First-principles data

Compound	Space group	Case	Functional	Theoretical lowest direct band-gap energy E_dir [eV]	experimental value
Ca₄ZnO₅	I4/m	-	GLLB-SC	5.545	-
Pb₃HgSeTe₃	Amm2	-	DFT (PBE)	0.526	-
In3Se2S	Cm	sheet, 1 layer	r²SCAN+D3(BJ)	2.178	-
alpha-cristobalite SiO₂	-	-	r²SCAN+rVV10	6.346	SiO2 (P42/mnm): optical gap 8.75 eV (single crystal, 290 K, optical absorption threshold)